formula & symmetry & case & method & result & measured \\
\hline
NbOsBi & F-43m & - & DFT-HSE06 & atomic volume 20.6 Å3/atom & - \\
rhombohedral Sn$_2$Si$_7$C & R3m & (0001) in-plane biaxial strain of -0.75% & DFT-r2SCAN & density of electronic states g(E) within roughly 0.2 eV on either side of the Fermi level 0.102 states/eV per atom; energy difference ΔE with respect to the unstrained lattice 1.479 meV/atom; mean in-plane stress (negative in compression) -1.461 GPa & - \\
PbLaLiSeTe2 & Cmcm & - & WC & calculated direct band gap 1.518 eV & - \\
monoclinic BaNa$_2$SnS$_2$Se$_2$ & C2 & - & DFT-PBEsol & E$_f$ -1.16 eV per atom & - \\
Zr8Co2NiPd & P422 & - & PET-OMat-S (machine-learned potential) & atomic volume 18.9 Å3/atom & - \\
monoclinic Sn$_2$SO$_2$ & Cm & - & rVV10 & max. Γ phonon freq. (computed cell) 570.7 cm⁻¹ & - \\
KRb₂YI₆ & R3̄, No. 148 & - & LAK & calculated band gap E$_g$ 3.89 eV & - \\
Ba2CdTeO6 & R-3 & +3.6% biaxial strain in the (0001) plane & DD-RSH-CAM & calculated band gap E$_g$ 3.89 eV & unstrained Ba2CdTeO6 (I4/m): band gap = 3.3 eV (powder, diffuse reflectance) \\
orthorhombic CoP & Pnma & - & DFT-PBEsol & density of electronic states g(E) within roughly 0.2 eV on either side of the Fermi level 0.510 states/eV per atom & - \\
Cs2Al2SeS3 & Pm & - & DFT-HSE06 & calculated band gap E$_g$ 4.10 eV & - \\
Li6OSI2 & Fm-3m & - & DFT-r2SCAN & calculated direct band gap 4.147 eV & - \\
monoclinic KLiMgO$_2$ & C2/m & - & DFT-r2SCAN & average electron effective mass 0.46 mₑ & - \\
cubic Sc$_2$IrCu & Fm-3m & - & PBEsol+SOC & density of electronic states g(E) within roughly 0.2 eV on either side of the Fermi level 0.577 states/eV per atom & - \\
K4H3F & I4/mmm & at 3 GPa & HISS & calculated direct band gap 5.378 eV & - \\
monoclinic Cd$_3$HgSe$_2$STe & Cm & - & DFT-PBEsol & Hill-averaged shear modulus G$_H$ 14.34 GPa; isotropic Young's modulus in the Voigt–Reuss–Hill (VRH) scheme 39.21 GPa; max. Γ phonon freq. (computed cell) 252.4 cm⁻¹; mixing energy relative to Cd$_3$HgSe$_3$Te and Cd$_3$HgS$_3$Te in the Cm structure 0.665 meV/atom; Poisson's ratio (Voigt–Reuss–Hill average) 0.367; speed of sound (longitudinal, polycrystalline) 3.328 km s⁻¹ & - \\
hexagonal Pt$_2$Ge & P6$_3$/mmc & - & DFT-r2SCAN & E$_f$ -0.21 eV per atom & - \\